Calculated properties

Formula, Symmetry, Case, Functional, Volume per atom [Å³ per atom], measured
HfLu2Au, "P4/mmm, no. 123", -, PET-OMat-S (machine-learned potential), 24, -
Pt3Ag2, "C2/m, no. 12", -, vdW-DF3-opt2, 16, -
LaY4, "I4/m, no. 87", -, vdW-DF3-opt2, 32, -
Sr2Au2ZnSi5, "Amm2, no. 38", uniaxially strained by +1% along [100], r2SCAN+SOC, 20, -
hafnium tin carbide (Hf2SnC), "R3m, no. 160", -, r2SCAN, 17, -
Li6NI3, "P-3m1, no. 164", -, r2SCAN, 20, -
CTiV, "P3m1, no. 156", "SL with (m, n) = (1, 1)", TM, 12, -
Ti2PtAl3, P3m1, -, r2SCAN-L, 16, -
CuPt-ordered InAlP2, -, 6 GPa, PET-OMat-S (machine-learned potential), 22, -
CaZrN2, "R-3m, no. 166", -, M06-SX, 13, -
orthorhombic TiPd martensite, -, -, PET-OMat-S (machine-learned potential), 16, TiPd (Pm-3m): volume = 16.08 Å³/atom (diffraction)
Al2InP3, "P6322, no. 182", -, r2SCAN+rVV10, 18, -
BiSbGeO5, "Cm, no. 8", -, PBEsol, 14, -
PdNiGe, "P4/nmm, no. 129", (110) in-plane biaxial strain of -0.75%, r2SCAN, 13, -
BAl6P6As, "R3m, no. 160", -, PBEsol, 20, -
In4Al2N5P, "P3m1, no. 156", -, r2SCAN+SOC, 15, -
BaSrF2, "R-3m, no. 166", -, PBEsol, 28, -
Sc2PdGa3, P3m1, -, PET-MAD-S 1.6 (machine-learned potential), 18, -
B2 HfRh, -, -, LDA, 16, volume = 16.80 Å³/atom (diffraction)
VTi2Se4Te2, "C2/m, no. 12", -, r2SCAN+rVV10, 23, -
CdHg4SSe4, "I-4m2, no. 119", -, PBEsol, 28, -
In3AlAs4, "P3m1, no. 156", -, PET-OMAD-S (machine-learned potential), 27, -
CaAg2In, "Fm-3m, no. 225", -, r2SCAN, 22, -
Cd2ZnS2Te, "Imm2, no. 44", -, HSE06, 27, -